HSE06@PBE predicts that a freestanding sheet of O8Sn7Zn (Cm) (layer number N = 1) (remark: doubtful) has an E_vac − E_VBM of 5.98 eV.

DFT (LDA) predicts that a sheet of GaS has an E_vac − E_VBM of 6.35 eV.

PBEsol+D3(BJ) gives a freestanding sheet of ClNZn2 (R3m) (layer number N = 1) (remark: doubtful) an E_vac − E_VBM of 4.15 eV.

DFT (r2SCAN) gives the (100) surface plane of ordered SrZr0.5Ti0.5O3 (I4/m) (8.5-Å-thick slab) an E_vac − E_VBM of 6.26 eV.

HSE06@PBE predicts that a freestanding sheet of niobium oxydiiodide (NbOI2) (C2) (2 monolayers) has an E_vac − E_VBM of 5.49 eV.

DFT (PBE) gives the (001) surface of rock-salt LiCl (Fm-3m) (7.7 Å film) an E_vac − E_VBM of 7.01 eV.

PBE+D3(BJ) gives a freestanding sheet of Mo2S6W (Cm) (2 monolayers) (remark: doubtful) an E_vac − E_VBM of 5.31 eV.

hybrid DFT (HSE06) predicts that the (11-20) surface plane of ordered Mg0.5Cd0.5S (P3m1) (4.1-Å-thick slab) has an E_vac − E_VBM of 7.14 eV.

DFT (PBEsol) predicts that the (11-20) surface plane of ordered CdS0.5Se0.5 (P3m1) (8.4-Å-thick slab) has an E_vac − E_VBM of 5.97 eV.

rev-vdW-DF2 predicts that a freestanding sheet of 2H-tungsten(IV) sulfide (2 monolayers) has an E_vac − E_VBM of 5.57 eV. As measured, WS2 (R3m) has an ionisation energy of 5.74 eV (film, 1 layer).

DFT (PBEsol) gives the (110) surface plane of rock-salt lead monosulfide (8.5-Å-thick slab) an E_vac − E_VBM of 4.50 eV. As measured, PbS (Fm-3m) has an ionisation energy of 5 eV (photoemission threshold).

r2SCAN+rVV10 predicts that a freestanding sheet of thorium tritelluride (ThTe3) (P21/m) (layer number N = 1) has an E_vac − E_VBM of 5.83 eV.

WC predicts that the (0001) surface plane of beta-trisilicon tetranitride (5.8-Å-thick slab) has an E_vac − E_VBM of 6.14 eV.

DFT (r2SCAN) gives a freestanding sheet of magnesium aluminium hydride (MgAl2H8) (P-3m1) (layer number N = 1) an E_vac − E_VBM of 8.18 eV.

hybrid DFT (HSE06) predicts that the (110) surface plane of aluminium antimonide (AlSb) (4.4-Å-thick slab) has an E_vac − E_VBM of 5.61 eV. In the lab, the (110) surface of AlSb (F-43m) shows an ionisation energy of 5.22 eV ((110) face).

DFT (PBE) predicts that the (111) surface plane of elemental silicon (Si) (H-passivated thin film, t = 9.4 Å) has an E_vac − E_VBM of 4.84 eV.

PBEsol+D3(BJ) gives a sheet of Al2InGaTeSe3 (remark: doubtful) an E_vac − E_VBM of 5.77 eV.

DFT (r2SCAN) predicts that the (10-10) surface of YAl2N3 (P-3m1) (13.4 Å film) has an E_vac − E_VBM of 2.24 eV.

DFT (LDA) predicts that a sheet of In2TeSe (P3m1) (1 layer) (remark: doubtful) has an E_vac − E_VBM of 5.85 eV.

PBE+D3 gives a (110) surface slab of indium monophosphide (InP) (approximately 8 Å thick, with Sb on the outermost P sites) an E_vac − E_VBM of 4.24 eV.

DFT (PBE) gives a (10-10) surface slab of gallium mononitride (GaN) (approximately 8 Å thick, with In on the outermost Ga sites) an E_vac − E_VBM of 4.76 eV.

r2SCAN+rVV10 predicts that a freestanding sheet of MoSeTe (Cm) (layer number N = 1) (remark: doubtful) has an E_vac − E_VBM of 4.97 eV.

DFT (PBEsol) predicts that the (11-20) surface plane of PbSe3Sn2 (P-3m1) (8.5-Å-thick slab) has an E_vac − E_VBM of 4.50 eV.

DFT (r2SCAN) predicts that the (010) surface of CaF2 (Pnma) (5.3 Å film) has an E_vac − E_VBM of 8.71 eV. As measured, CaF2 (Fm-3m) has an ionisation energy of 11.96 eV (printed as work function, Fermi energy plus half the gap).

r2SCAN+rVV10 predicts that a freestanding sheet of PtS3Se3Sn2 (Cm) (2 monolayers) (remark: doubtful) has an E_vac − E_VBM of 5.91 eV.

DFT (PBE) predicts that the (11-20) surface plane of Al2CS (P3m1) (6.9-Å-thick slab) has an E_vac − E_VBM of 4.90 eV.

DFT (PBEsol) gives the (100) surface plane of AgLiSe (P21) (4.1-Å-thick slab) an E_vac − E_VBM of 4.02 eV.

DFT (r2SCAN) predicts that the (11-20) surface plane of ordered In0.5Ga0.5As0.5Sb0.5 (P3m1) (10.7-Å-thick slab) has an E_vac − E_VBM of 5.01 eV.

DFT (PBEsol) predicts that the (11-20) surface plane of ordered Sc0.75Al0.25N (R-3m) (6.2-Å-thick slab) has an E_vac − E_VBM of 3.70 eV.

DFT (PBE) predicts that the (11-20) surface of GaAlNAs (P3m1) (7.1 Å film) has an E_vac − E_VBM of 4.85 eV.

TPSS predicts that the (110) surface plane of gallium(III) antimonide (GaSb) (8.8-Å-thick slab) has an E_vac − E_VBM of 4.54 eV. In experiments on it, the ionisation energy is 4.79 eV (single crystal, (110) face, 1x1 surface).

DFT (r2SCAN) gives the (110) surface plane of tetragonal germanium disulphide (I-42d) (9.8-Å-thick slab) an E_vac − E_VBM of 6.91 eV.